Calculated properties

| Compound | Symmetry | Case | Theory | Remark | Result | lab value |
|---|---|---|---|---|---|---|
| hexagonal YNiIn | P-62m, no. 189 | ε_biax = +2% in the (10-10) plane | DFT (PBEsol) | - | average volume per atom 19.8 Å^3/atom | - |
| wurtzite ZnTe | P63mc, no. 186 | ε_biax = -0.8% in the (10-10) plane | DD-r2SCANH | - | calculated electronic band gap 2.43 eV | ZnTe (P63mc): band gap 2.3 eV (nanostructure, micro-photoluminescence of single nanowires at room temperature) |
| orthorhombic La2OsRhSi4 | Amm2, no. 38 | -1% uniaxial strain parallel to [100] | r2SCAN meta-GGA | - | average volume per atom 19.0 Å^3/atom | - |
| tetragonal PbO | - | +2% uniaxial strain parallel to [110] | r2SCAN+rVV10 | - | mean transverse normal strain -0.795 % | - |
| monoclinic La3Al4Ge2 | C2/m, no. 12 | - | HSE06 hybrid DFT | without LO-TO splitting | top zone-centre optical mode 432 cm-1 | - |
| tetragonal Ti4CoHg3 | P4/mmm, no. 123 | - | DFT (PBEsol) | doubtful: it relaxed to a cell whose proportions differ from the given one's by over 8% | average DOS within approximately ±0.2 eV of the Fermi level 1.374 states/eV per atom | - |
| WMoO6 | R3m | - | r2SCAN meta-GGA | - | calculated smallest direct gap 2.248 eV | - |
| monoclinic C2H6Cd | P21/c, no. 14 | - | HSE06+D3 | - | a 7.354 Å; unit cell dimension b 7.695 Å; c-axis lattice parameter 7.891 Å; volumetric mass density 2.427 g/cm^3; nearest-neighbor distance averaged over all atoms 1.207 Å; β angle of the conventional unit cell 119.2 ° | - |
| tetragonal AgGaS2 | - | +1% uniaxial strain parallel to [100] | HSE06 hybrid DFT | - | average volume per atom 21.8 Å^3/atom | unstrained AgGaS2 (I-42d): volume 21.30 Å³/atom (diffraction) |
| tetragonal Au3AgIn5 | I-4m2, no. 119 | - | PET-OMat-S (machine-learned potential) | - | bulk elastic modulus 54 GPa | - |
| cubic PbCa3O4 | Pm-3m, no. 221 | - | PBEsol+D3 | without LO-TO splitting | top zone-centre optical mode 323 cm-1 | - |
| tetragonal BaLuCuCoO5 | P4mm, no. 99 | - | sX-LDA | - | maximum local spin moment 3.314 μB | - |
| monoclinic TaW3C2N2 | Cm, no. 8 | -1.6% uniaxial strain parallel to [001] | DFT (PBEsol) | - | average volume per atom 10.2 Å^3/atom | - |
| tetragonal TiCoCu | I4mm, no. 107 | ε_biax = +2.4% in the (001) plane | r2SCAN-L | - | total magnetic moment per atom 0.17 Bohr magnetons per atom | - |
| orthorhombic Rb3TlNa2Li2Te4 | Fmm2, no. 42 | - | r2SCAN meta-GGA | - | harmonic average of the effective mass of holes over crystal directions 1.091 m_e | - |
| rhombohedral HfPd4In3 | R-3m, no. 166 | - | PET-OMAD-S (machine-learned potential) | - | Voigt–Reuss–Hill shear modulus 33.50 GPa; modulus of elasticity (Hill average) 92.80 GPa; C11 199.5 GPa; C12 114.9 GPa; C13 93.79 GPa; C33 207.2 GPa | - |
| Ta3Nb4Ir6 | R-3m | - | optB86b-vdW | - | average DOS within approximately ±0.4 eV of the Fermi level 0.838 states/eV per atom | - |
| monoclinic Ru3Cu2Co2 | C2/m, no. 12 | - | MS1 | - | total magnetic moment per atom 0.53 Bohr magnetons per atom | - |
| cubic Hf3TaC4 | Pm-3m, no. 221 | - | DFT (PBEsol) | - | average volume per atom 11.9 Å^3/atom | - |
| monoclinic MgSnGeO5 | C2/c, no. 15 | - | SevenNet-l3i5 (machine-learned potential) | - | average volume per atom 12.3 Å^3/atom | - |
| tetragonal La2FeIn | P4/mmm, no. 123 | - | DFT (PBEsol) | - | average volume per atom 24.9 Å^3/atom | - |
| HfGeSi2O8 | P3 | -0.8% biaxial strain in the (0001) plane | HSE06@PBE | - | calculated smallest direct gap 6.489 eV | - |
| orthorhombic LaFeO3 | Imma, no. 74 | - | ωB97X | - | calculated smallest direct gap 8.524 eV; maximum local spin moment 4.126 μB | LaFeO3 (Pnma): ordered moment 4.6 μB (for Fe) |
| trigonal Pt2ZnGa2 | P-3m1, no. 164 | - | PET-OMat-S (machine-learned potential) | - | C44 47.14 GPa; ν (Hill average) 0.345; longitudinal sound speed in the polycrystalline material 4.017 km s⁻¹; isotropic aggregate VS 1.955 km s⁻¹; Debye characteristic temperature from elastic data 255.5 K | - |